tetragonal rubidium dihydrogen phosphate by r2SCAN0 → theoretical bandgap 8.45 eV
BaAl4Se7 [Pc] by DFT (PBEsol) → theoretical bandgap 2.46 eV
alpha-strontium metatantalate, at the r²SCAN equilibrium geometry by DD-RSH-CAM with spin-orbit coupling → theoretical bandgap 6.06 eV; vs experiment: band gap = 4.4 eV (powder, diffuse-reflection absorption spectroscopy)
rocksalt holmium nitride, at the r²SCAN equilibrium geometry by mBJ (remark: 4f levels left out) → theoretical bandgap 1.37 eV; vs experiment: HoN (Fm-3m): smallest direct gap = 1.48 eV (film, optical spectroscopy)
CsErSe3Zn [Cmcm, orthorhombic], r2SCAN+rVV10 optimized structure by r2SCAN0 (remark: 4f levels left out) → theoretical bandgap 3.99 eV; vs experiment: optical gap = 2.56 eV (for the face normal to the 10.9 Å axis, at an unstated temperature, by optical absorption, on a single crystal)
magnesium chromite (MgCr2O4) [Fd-3m, cubic] by revTPSS → theoretical bandgap 2.11 eV; vs experiment: MgCr2O4 (Fd-3m): optical gap = 1.95 eV (nanostructure, diffuse reflectance)
erbium orthoferrite (ErFeO3) [Pnma, orthorhombic] by r2SCAN0 (remark: 4f levels left out) → theoretical bandgap 5.16 eV; vs experiment: ErFeO3 (Pnma): band gap = 2.1 eV (nanostructure)
zincblende zinc telluride by r2SCAN, corrected for spin-orbit coupling → theoretical bandgap 1.51 eV; vs experiment: band gap = 2.26 eV
magnesium orthoborate (Mg3(BO3)2) [Pnnm, orthorhombic] by HSEsol → theoretical bandgap 7.33 eV
rocksalt europium sulfide by DFT (r2SCAN) → theoretical bandgap 0.00 eV; vs experiment: optical gap = 1.64 eV (at an unstated temperature, by optical absorption)
rocksalt barium sulfide, r2SCAN+rVV10 optimized structure by LAK → theoretical bandgap 2.73 eV; vs experiment: band gap = 3.8 eV (rock salt)
BrCsI2Pb [Pnma, orthorhombic] by hybrid DFT (HSE06) → theoretical bandgap 2.45 eV
vacancy-ordered double perovskite rubidium hexabromostannate, r2SCAN+rVV10 optimized structure by QSGW with the vertex → theoretical bandgap 3.75 eV
olivine-type GeMg2Se4 by PBE0 → theoretical bandgap 3.16 eV; vs experiment: band gap = 2.02 eV (orthorhombic, single crystal)
calcite-type gallium borate by r2SCANh → theoretical bandgap 6.14 eV
orthorhombic lead bromide, r2SCAN+rVV10 optimized structure by r2SCAN0 → theoretical bandgap 5.03 eV; vs experiment: band gap = 4.23 eV (from exciton spectrum)